## Ba4CoCuSi6 (Fmm2)
AM05 results
magnetization M: 0.0 μB/atom

## Re2S6Sn (P3m1)
rev-vdW-DF2 results
DOS within ~0.2 eV of E_F: 0.490 states/eV per atom

## Ge2Ti2W (P4/mbm)
HSEsol results
volume: 15 Å3/atom

## AlKSe2 (I4/mcm)
optPBE-vdW results
heat of formation: -1.2 eV/atom

## NaBaPbNbO6 (F-43m)
TPSS results
remark: doubtful
directional harmonic mean hole mass ⟨1/m_h*⟩⁻¹: 1.516 m₀

## AgNi2Sn (F-43m)
PET-OMat-S (machine-learned potential) results
frequency of the lowest Γ-point optical mode (negative values denote imaginary frequencies): 126.3 cm-1

## Mn2Co2Ni3 (Cmmm)
HSE06 hybrid DFT results
remark: not the ground state
magnetization M: 1.9 μB/atom

## stannite Cu2CdGeSe4 (I-42m), -4.5% biaxial strain in the (100) plane
HSE06 hybrid DFT results
calculated band gap: 0.9 eV
experiment: unstrained Cu2CdGeSe4 (I-42m): band gap = 1.29 eV (300 K)

## Fe2Ni3Pd3 (Pmmm), biaxial ε_∥ = -3%, (001) plane
DFT-LDA results
DOS within ~0.2 eV of E_F: 0.883 states/eV per atom
degree of spin polarisation around E_F: -62.25 %
largest atomic spin magnetic moment: 2.972 Bohr magnetons
magnetocrystalline anisotropy energy (MAE, easy axis positive): 0.058 meV per atom
magneto-crystalline anisotropy energy (MAE) per volume (positive values favour an easy axis): 0.798 MJ/m³
orbital magnetic moment of the most magnetic element: 0.064 Bohr magnetons

## Ni7CuN2 (P4/mmm)
SevenNet-l3i5 (machine-learned potential) results
volume: 10 Å3/atom

## Cd3Ga3PdSn2 (P-62m), at the lattice parameters of Mg3PdGa3Sn2
r2SCAN meta-GGA results
remark: doubtful
DOS within ~0.2 eV of E_F: 0.427 states/eV per atom

## CdHg5S5Se (P3m1)
vdW-DF3-opt2 results
volume: 27 Å3/atom